compound, space group, system, method, remark, result, measured
YbFe2O4, "C2/m, #12", -, AK13, 4f moments left out, maximum site-projected spin moment 3.937 μB, -
TaWNb2Si4Sb4, "I4mm, #107", -, r2SCAN, -, volume per atom 18.0 Å3/atom, -
Hf2VS4Se2, "Cm, #8", -, MGGAC, -, total magnetic moment per atom 0.11 Bohr magnetons per atom, -
HfRe2S3Se2Te, "Cm, #8", -2.4% biaxial (001) strain at constant perpendicular cell length, r2SCAN+rVV10, doubtful, conduction-band effective mass 1.30 mₑ, -
CsAlAsH, "P3m1, #156", ε_biax = +0.8% in the (0001) plane, DD-r2SCANH, -, calculated band gap 3.08 eV, -
BiNi2GaO6, "R3, #146", ε_biax = -3.6% in the (11-20) plane, r2SCAN, -, maximum site-projected spin moment 1.478 μB; E_strain 23.63 meV per atom; average in-plane stress (tensile positive) -10.42 GPa, -
Sn4S5Se2Te, P3m1, -1.5% uniaxial strain along [11-20], r2SCAN+D3(BJ), -, average lateral strain 0.424 %, -
Al4NPSb2, "R3m, #160", -, PET-MAD-S 1.6 (machine-learned potential), -, frequency of the lowest Γ-point optical mode (negative values denote imaginary frequencies) 24.18 cm^-1, -
CuAu-ordered GaP0.5As0.5, -, -, PET-OMAD-S+D3(BJ) (machine-learned potential), without LO-TO splitting, highest optical phonon frequency at Γ 352 cm^-1, -
BiNbO4, "P2/c, #13", -, MACE-MPA-0 (machine-learned potential), -, volume per atom 13.6 Å3/atom, BiNbO4 (P-1): volume 13.55 Å³/atom (diffraction)
BaTiS4, "C2/c, #15", ε_biax = +1% in the (100) plane, PBEsol, doubtful, hole effective mass (harmonic mean over directions) 1.022 mₑ, -
C30H36Br2N2O4, "P-1, #2", at a pressure of 1.5 GPa, rVV10, doubtful: the cell isn't fully relaxed; without LO-TO splitting, highest optical phonon frequency at Γ 3139 cm^-1, -
Nb2Cr3Fe, "R-3m, #166", -, MACE-MPA-0 (machine-learned potential), without LO-TO splitting, highest optical phonon frequency at Γ 273 cm^-1, -
Sc4In3N7, "I4/mmm, #139", "ordered, space group I4/mmm, 19% unlike pairs", PET-OMat-S+D3(BJ) (machine-learned potential), -, E_f -1.15 eV per atom, -
LaCdPS, R-3m, -, r2SCAN, -, elastic modulus C33 91.54 GPa; elastic modulus C44 31.18 GPa; Poisson's ratio from the Hill-averaged bulk and shear moduli 0.317; isotropic aggregate V_P 4.361 km s⁻¹; transverse sound velocity v_t of the polycrystalline aggregate 2.258 km s⁻¹; Debye characteristic temperature from elastic data 257.2 K, -
Hg3AsCl3, "Pm, #6", -, r2SCAN, -, average distance from the Hg site to its 4 nearest neighbors 2.726 Å, -